Calculated properties

| Formula | Space group | Case | Theory | Remark | Result | observed |
|---|---|---|---|---|---|---|
| rhombohedral W3Nb2 | R-3m | - | r2SCAN meta-GGA | - | density of states within about 0.2 eV of the Fermi level 0.435 states/eV per atom; shear modulus (Hill average) 100.4 GPa; Young's modulus (Hill average) 266.5 GPa; elastic constant C11 389.9 GPa; elastic constant C12 182.6 GPa; elastic constant C13 204.6 GPa | - |
| Ga2AlP3 | I-4m2 | - | PBE+D3(BJ) | - | hole mass (harmonic mean over directions) 0.255 m_e | - |
| cubic NaAg2Sb | Fm-3m | - | PBEsol+SOC | - | density of states within about 0.2 eV of the Fermi level 0.132 states/eV per atom | - |
| tetragonal zirconium(IV) oxide | P4_2/nmc | (001) plane strained biaxially by +1% | DFT-LDA | - | computed smallest direct gap 3.842 eV | ZrO2 (tetragonal, P42/nmc): smallest direct gap = 5.87 eV (film, nanostructure, 5 nm layers in Al2O3 nanolaminate, Al2O3 absorption subtracted, optical transmission and reflection) |
| fluorite-type lanthanum dihydride | - | (001) plane strained biaxially by +3% | DFT (PBEsol) | - | volume 15 Å³ per atom | unstrained LaH2 (Fm-3m): volume = 15.17 Å³/atom (diffraction) |
| tetragonal ordered AlAs0.25Sb0.75 | P-4m2 | - | PBE0 | - | computed band gap 2.2 eV | - |
| cubic ceric oxide | - | (001) plane strained biaxially by +1% | LAK | - | computed smallest direct gap 2.166 eV | unstrained CeO2 (fluorite, Fm-3m): smallest direct gap = 3.37 eV (powder, diffuse reflectance) |
| cubic elemental barium | Im-3m | - | DFT-LDA | - | bulk modulus 10 GPa | bulk modulus = 10.3 GPa (bcc) |
| hexagonal TiWCo6 | P-6m2 | - | r2SCAN meta-GGA | - | elastic constant C33 537.5 GPa; elastic constant C44 126.2 GPa; Poisson's ratio (Hill average) 0.277; longitudinal speed of sound in a polycrystal 6.550 km/s; transverse speed of sound in a polycrystal 3.640 km/s; elastic Debye temperature 540.0 K | - |
| rhombohedral cadmium carbodiimide | R-3m | - | DFT (PBEsol) | - | volume 13 Å³ per atom | volume = 13.10 Å³/atom (diffraction) |
| rutile magnesium difluoride | P4_2/mnm | under an applied pressure of 4 GPa | DFT (PBEsol) | without LO-TO splitting | highest zone-center phonon 529 cm⁻¹ | MgF2 (rutile, P42/mnm) at ambient pressure: highest zone-centre phonon = 511.2 cm⁻¹ (single crystal, 300 K, Raman spectroscopy) |
| SrGaSnH | P3m1 | - | HSE06@PBE | - | computed smallest direct gap 1.157 eV | - |